GW (G₀W₀@PBE) predicts that ordered Sn0.5Ge0.5Se in Pmc2_1 (+1% biaxial strain in the (001) plane) has a calculated energy band gap of 1.0 eV.
As measured, unstrained Mg3P2 (Ia-3) has a band gap of 1.6 eV (approximate value). PBE0@PBE gives Mg3P2 in P-3m1 (+0.5% biaxial strain in the (0001) plane) a calculated energy band gap of 2.5 eV.
HSE06@PBE gives Zr3Se2S4 in P-1 (+1% biaxial strain in the (001) plane, other dimensions held) a calculated energy band gap of 1.7 eV.
Measurements on SrS (Fm-3m) find a band gap of 4.3 eV (face-centred cubic). DFT (LDA) predicts that rock-salt SrS in Fm-3m has a calculated energy band gap of 2.2 eV.
When In0.25Ga0.75Sb (alloy, F-43m) is measured, the band gap is 0.5 eV (polycrystal, 300 K, electrical and optical). DFT-PBEsol predicts that ordered In0.25Ga0.75Sb in Pmm2 has a calculated energy band gap of 0.0 eV.
DFT-PBE gives PtGe3Se3Te in P4/mmm a calculated energy band gap of 0.0 eV.
DFT-PBE gives ScV2N2I in P-6m2 a calculated energy band gap of 0.0 eV.
DFT-PBE predicts that Li6SbPTe8 in Amm2 has a calculated energy band gap of 0.0 eV.
DFT-PBE gives Co3NiSi8 in C2/m (+0.8% biaxial strain in the (100) plane) a calculated energy band gap of 0.0 eV.
As measured, Hf0.5Ti0.5O2 (orthorhombic, Pbcn) has an optical gap of 3.42 eV (film, as deposited, indirect allowed transition, XPS Hf:Ti 0.48:0.52, optical absorption). HSE06+D3(BJ) gives ordered Hf0.5Ti0.5O2 in P-4m2 (on the lattice of HfZrO4) a calculated energy band gap of 3.6 eV.
HSE06@PBE predicts that TlAlO2 in Fd-3m has a calculated energy band gap of 3.5 eV.
In the lab, unstrained CsCl (Pm-3m) shows a band gap of 8.2 eV. GW (G₀W₀@PBE) gives rock-salt CsCl in Fm-3m (+2% uniaxial strain along [110], other dimensions held) a calculated energy band gap of 7.5 eV.
Experiment gives NaNbO3 (Pm-3m) a band gap of 3.29 eV (cubic perovskite). GW (G₀W₀@PBE) predicts that NaNbO3 in Pm-3m has a calculated energy band gap of 2.6 eV.
WC gives Cu3In2ScO6 in P-3m1 a calculated energy band gap of 0.5 eV.
DFT-PBEsol gives RuCoSnAl in P4mm a calculated energy band gap of 0.0 eV.
Experiment gives La2CrO6 (C2/c) a band gap of 2.39 eV (powder, diffuse reflectance absorption edge). DFT-PBE predicts that La2CrO6 in I-42m has a calculated energy band gap of 2.3 eV.
DFT-HSE06 predicts that ScTaO4 in I-4m2 (-3% uniaxial strain along [100]) has a calculated energy band gap of 4.3 eV.
DFT-PBEsol predicts that Li2RhInO4 in P-3m1 has a calculated energy band gap of 0.4 eV.
Experimentally, SiC (P63mc) has a band gap of 2.86 eV (6H, 298 K, indirect). HSE06@PBE gives moissanite-6H (SiC) (started as P63mc (form 2)) a calculated energy band gap of 3.0 eV.
As measured, TlBr (Pm-3m) has a band gap of 2.68 eV (cubic, 298 K). PBE0 gives CsCl-type TlBr in Pm-3m a calculated energy band gap of 3.0 eV.
When Bi2Te3 (phase not stated) is measured, the band gap is 0.15 eV (approximate value). DFT-PBE gives Bi2Te3 in C2/c (remark: doubtful: the gap is so narrow that the bands may be crossed or inverted) a calculated energy band gap of 0.1 eV.
DFT-PBE predicts that TaCrCN in Pmm2 (at 4 GPa) (remark: doubtful) has a calculated energy band gap of 0.0 eV.
TASK predicts that Ca2ZrTiO6 in Fm-3m has a calculated energy band gap of 3.5 eV.
When BN (P63/mmc) is measured, the band gap is 6.4 eV (hexagonal, approximate). HSE06@PBE gives h-BN in P63/mmc a calculated energy band gap of 4.8 eV.